Experimentally, SrGe2 (P-3m1) has a volume of 25.11 Å³/atom (diffraction). Within r²SCAN, SrGe2 (strontium germanide) (I41/amd) is found to have a volume per atom of 25.4 Å³/atom.
GdSc3(BO3)4 (R32) was studied in r²SCAN, where its largest atomic magnetic moment equals 6.90 μB, its Js equals 0.38 T and its lowest energy among non-FM spin configurations, referenced to FM equals 0.0 meV per magnetic atom.
Within r2SCAN+rVV10, KLiMnTe2 (potassium lithium manganese telluride) (I-4m2) is found to have a volume per atom of 28.9 Å³/atom.
Within a fit to the RPA's screening (on r2SCAN's bands), CaCd2AsP (P3m1) is found to have a range-separation parameter μ of 1.25 Å⁻¹.